Simulation summary

| Crystal | Space group | System | expt. | Method | Result |
|---|---|---|---|---|---|
| TiPt2NiSi4 | Pm | - | - | LDA | density of states within about 0.2 eV of the Fermi energy 0.585 states/eV per atom |
| GeSb2S4 | - | 2D form, under an in-plane biaxial strain of -1% | - | vdW-DF-cx | calculated band gap E_g 0.24 eV |
| B1 vanadium monocarbide | - | - | volume 9.14 Å³/atom (diffraction) | GFN1-xTB (tight binding) | mean atomic volume 8.8 Å^3/atom |
| orthorhombic Ti2LaKO6 | Pmm2, orthorhombic | [001], [010] shear strain component = +3.6% | - | PBEsol | E(ε) − E(0) 4.762 meV atom⁻¹; shear stress 3.596 GPa |
| tetragonal PbCd2P2 | P-4m2, tetragonal | - | - | PBE | elastic tensor component C33 101.4 GPa; elastic tensor component C44 6.32 GPa |
| In3GaTeSe3 | Pm | -1.5% biaxial strain in the (001) plane | - | r2SCAN+D3(BJ) | cell length a 6.864 Å; lattice constant b 3.970 Å; c-axis lattice parameter 8.886 Å; density 5.540 g/cm3; average nearest-neighbor distance ⟨d_NN⟩ 2.587 Å; shortest center-to-vertex distance in the Ga coordination polyhedron 2.469 Å |
| tetragonal ordered Cd0.25Hg0.25Zn0.5Te | I-4, tetragonal | +2.25% [110] uniaxial strain, lateral dimensions fixed | - | Stillinger-Weber (force field) | E(ε) − E(0) 3.465 meV atom⁻¹; stress along the uniaxial loading direction (positive for tension) 1.591 GPa |
| CuGaO2 | P3m1 | - | - | MACE-MPA-0 (machine-learned potential) | enthalpy of formation -1.16 eV atom⁻¹ |